First-principles data

Crystal & Symmetry & System & Functional & Remark & Result & lab value \\
\hline
monoclinic Sn$_4$GeSiC$_2$ & #6 & uniaxially strained by +4.5% along [100] & r2SCAN & - & longest distance from Sn to its first shell of neighbours 2.955 Å; mean transverse strain -1.264 % & - \\
Mg2CdGeS4 & Cm & - & r²SCAN+rVV10 & - & lattice constant a 5.316 Å; lattice constant b 5.304 Å; lattice constant c 10.69 Å; density 3.988 g/cm³; mean distance to the nearest neighbour 2.528 Å; β of the conventional cell 90.17 ° & - \\
trigonal Zn$_3$Hg$_3$Se$_4$Te$_2$ & #156 & under biaxial strain of +2% in the (0001) plane & B3LYP & doubtful: the k-mesh, or the interpolation on it, may be too coarse & calculated band gap 0.3 eV & - \\
monoclinic MnCr$_3$O$_8$ & #8 & - & r2SCAN & - & mean distance from the Cr site to its first shell of neighbours 1.872 Å & - \\
monoclinic C$_6$H$_{16}$I$_2$N$_2$Pd & #15 & at 1 GPa & r²SCAN+rVV10 & doubtful & hole mass (harmonic mean over directions) 1.986 m_e & - \\
WIrCoCu & F-43m & - & HSE06 & - & net moment 0.3 μB/atom & - \\
rhombohedral Ga$_4$InN$_2$As$_3$ & #160 & - & r2SCAN & - & energy of formation -0.1 eV/atom & - \\
orthorhombic Ce$_2$O$_2$Cl$_5$ & #65 & under biaxial strain of -2.25% in the (010) plane & SevenNet-l3i5 (machine-learned potential) & - & volume 29 Å³/atom & - \\
triclinic C$_5$H$_4$P$_2$O$_3$Te$_2$ & #2 & - & LDA & - & volume 14 Å³/atom & - \\
FeNi2B & Pnma & - & SOGGA & doubtful: it includes the strain energy of another functional's geometry & energy of formation -0.3 eV/atom & - \\
monoclinic GaAuSe$_2$ & #12 & using the AuAlSe$_2$ cell parameters & LDA & - & density of states within about 0.2 eV of the Fermi level 0.082 states/eV per atom & - \\
Be2BO3H & R-3c & - & r²SCAN+rVV10 & - & volume 9 Å³/atom & - \\
beta-USi$_2$ & #191 & under biaxial strain of +1% in the (10-10) plane & HSE06 & - & density of states within about 0.2 eV of the Fermi level 0.475 states/eV per atom; spin polarisation near the Fermi level 18.10 %; largest spin moment on one atom 1.914 μB; energy relative to the unstrained cell -63.23 meV/atom; mean in-plane stress, positive in tension 0.725 GPa & - \\
NiPdZn10 & Imm2 & +2.25% uniaxial strain along [010] & PBEsol & - & volume 13 Å³/atom & - \\
hexagonal V$_3$Ta$_4$ & #191 & - & PBEsol & - & density of states within about 0.2 eV of the Fermi level 1.055 states/eV per atom; shear modulus (Hill average) 62.84 GPa; Young's modulus (Hill average) 171.1 GPa; elastic constant C11 273.9 GPa; elastic constant C12 175.0 GPa; elastic constant C13 153.0 GPa & - \\
orthorhombic RuSb$_4$ & #20 & - & HSE06 & - & density 7.816 g/cm³; mean distance to the nearest neighbour 2.612 Å; lattice constant a 6.114 Å; lattice constant b 12.33 Å; lattice constant c 6.629 Å; mean distance from the Sb site to its 4 nearest neighbours 2.787 Å & - \\
Hf6AlGaN & P3m1 & - & HSE06 & - & calculated band gap 0.0 eV & - \\
monoclinic SnHgAg$_2$STe$_3$ & #9 & - & PBEsol & - & energy of formation -0.1 eV/atom & - \\
UCu2P2 & P-3m1 & +2.25% biaxial strain in the (10-10) plane, other dimensions held & HSE06 & - & largest spin moment on one atom 1.878 μB & unstrained UCu2P2 (P-3m1): ordered moment 2 μB (for U) \\
trigonal InZnKCl$_6$ & #149 & - & optPBE-vdW & - & volume 28 Å³/atom & - \\
rhombohedral HgSiCl$_6$ & #148 & - & HSE06 & - & calculated smallest direct gap 2.962 eV & - \\
V10Os & C2/m & - & r²SCAN+rVV10 & - & density of states within about 0.4 eV of the Fermi level 1.236 states/eV per atom & - \\
TaNbWMo & F-43m & +0.75% uniaxial strain along [001] & HSE06 & - & calculated band gap 0.0 eV & - \\
hexagonal MoCrP$_2$ & #187 & P-6m2 atomic arrangement with 6% mixed pairs & r²SCAN+rVV10 & doubtful: it includes the strain energy of another functional's geometry & energy relative to the P-6m2 order with 12% unlike pairs 2.944 meV/atom & - \\